Calculated properties

| Crystal | Space group | Case | Method | Remark | Result | measured |
|---|---|---|---|---|---|---|
| PtSnV2Se8 | P3m1 | under biaxial strain of +2% in the (0001) plane, other dimensions fixed | rev-vdW-DF2 | - | mean distance to the nearest neighbour 2.591 Å; shortest distance from Se to its first shell of neighbours 2.523 Å; longest distance from Se to its first shell of neighbours 2.714 Å | - |
| Pb3HfZr2Se9 | P3m1 | - | DFT (r2SCAN) | - | volume 29.9 Å³ per atom | - |
| ZrTi2MoN4 | R3m | - | revPBE | - | density of states within about 0.2 eV of the Fermi level 0.466 states/eV per atom | - |
| GaAlAsP | Pm | - | HSE06@PBE | - | calculated smallest direct gap 2.098 eV | - |
| Zr2VCN2 | P-3m1 | - | DFT (PBE) | doubtful | volume 11.3 Å³ per atom | - |
| SbNiSe3 | C2/m | pressurized to 4.5 GPa | r2SCAN+rVV10 | - | density of states within about 0.2 eV of the Fermi level 0.457 states/eV per atom | - |
| CaSnO3 | R-3 | - | HSE06@PBE | - | calculated smallest direct gap 4.994 eV | - |
| Cu2O | Pn-3m | ε_biax = +2.4% in the (001) plane | AM05 | - | calculated band gap 0.43 eV | unstrained Cu2O (cuprite, Pn-3m): band gap = 2.2 eV |
| InAl2Sb2As | P3m1 | - | DFT (PBEsol) | - | volume 28.6 Å³ per atom | - |
| Sn3GeO8 | P2 | -1% uniaxial strain along [010] | DFT (PBEsol) | - | volume 11.2 Å³ per atom | - |
| PtPdCo2Ge4 | Pm | - | DFT (PBEsol) | doubtful: it includes the strain energy of another functional's geometry | formation energy -0.37 eV per atom | - |
| MnS | R-3m | - | DFT (PBEsol) | - | lattice constant a 3.572 Å; lattice constant c 8.651 Å; density 4.532 g/cm³; mean distance to the nearest neighbour 2.517 Å | MnS (Fm-3m): density = 4.04 g/cm³ (293 K) |
| Ta3Co3Ge2Si | P-6 | - | DFT (PBE) | - | density of states at the Fermi level 0.716 states/eV per atom | - |
| Li2Sb | P4/nmm | - | DFT (PBE) | - | density of states within about 0.2 eV of the Fermi level 0.249 states/eV per atom | - |
| ordered In0.625Al0.375N | P3m1 | - | DFT (PBE) | - | calculated band gap 0.34 eV | - |
| La2TiFeO6 | P4/mmm | - | DFT (PBEsol) | - | magnetic moment 0.30 μB per atom | - |
| MnFePdNi5 | Amm2 | uniaxial [010] strain of -3.6% | DFT (PBE) | - | lattice constant a 3.666 Å; lattice constant b 6.981 Å; lattice constant c 7.378 Å; density 8.982 g/cm³; mean distance to the nearest neighbour 2.482 Å; shortest distance from Fe to its first shell of neighbours 2.450 Å | - |
| orthorhombic BaCl2 | - | - | HSE06@PBE | - | calculated band gap 6.36 eV | - |
| Sn2CGe | P3m1 | - | MACE-MPA-0 (machine-learned potential) | - | formation energy 0.57 eV per atom | - |
| TaTiC | P-3m1 | - | DFT (PBEsol) | - | density of states within about 0.2 eV of the Fermi level 0.877 states/eV per atom | - |
| Cd3SSeTe | P3m1 | - | LDA+SOC | - | density of states within about 0.2 eV of the Fermi level 0.234 states/eV per atom | - |
| In2Al2As3P | Amm2 | - | HSEsol | doubtful: it includes the strain energy of another functional's geometry | energy relative to the Fmm2 order 2.779 meV/atom | - |
| rutile TiO2 | - | ε_biax = +3.6% in the (001) plane | DFT (PBEsol) | without LO-TO splitting | highest zone-center phonon 732 cm⁻¹ | unstrained TiO2 (rutile, P42/mnm): highest zone-centre phonon = 826 cm⁻¹ (Raman) |
| Tl3Al | P-6m2 | - | DFT (PBE) | - | volume 28.1 Å³ per atom | - |